| Crystal | Space group | System | Method | Remark | Result | experiment |
|---|---|---|---|---|---|---|
| PtNiCu2 | No. 12 | (010) facet, 6.6-Å-thick slab | PBEsol | - | calculated band gap 0.00 eV | - |
| baddeleyite-type TaNO | - | (001) facet, 10.3-Å-thick slab | rVV10 | doubtful: it includes the strain energy of another functional's geometry | surface energy 1.89 J/m2 | - |
| TiWCP | R3m | - | r2SCAN | - | volume 12.7 Å³/atom | - |
| rock-salt SnSe | No. 225 | (001) facet, 17.8-Å-thick slab | HSE06 | - | calculated smallest direct gap 0.444 eV | bulk SnSe (Pnma): smallest direct gap 1.3 eV |
| LaCuSbO | No. 129 | (100) facet, 8.2-Å-thick slab | PBE | - | work function 2.89 eV | - |
| half-Heusler TiIrSb | No. 216 | - | PBEsol | - | volume 19.0 Å³/atom | - |
| InGa3N4 | P3m1 | neutral N vacancy (site 2 of 4), 32-atom cell | revPBE | - | calculated widest gap near the Fermi level 1.137 eV; calculated gap between filled and empty levels 0.000 eV | InGa3N4 (alloy, P63mc): band gap 2.55 eV (film, 105 nm, 295 K, optical transmission) |
| SnS2 | No. 122 | (110) facet, 13.6-Å-thick slab | WC | - | surface energy 0.60 J/m2 | - |
| Sn3S4Se2 | No. 8 | freestanding sheet, 1-layer-thick film | PET-OMAD-S+D3(BJ) (machine-learned potential) | - | cleavage energy 0.53 J/m2 | - |
| Ru3Ga | P63/mmc | (0001) surface, 10.8 Å film | PBEsol | - | surface energy 1.92 J/m2 | - |
| alpha-AgF2 | Pbca | sheet, 2 layers | PBE+D3 | - | work function 7.21 eV | - |
| β-Sn | I41/amd | (100) surface, 14.8 Å film | PBE | - | mean distance to the nearest neighbour 3.022 Å; distance between the film's outermost nuclei 11.84 Å; shortest distance between two atoms 3.020 Å | - |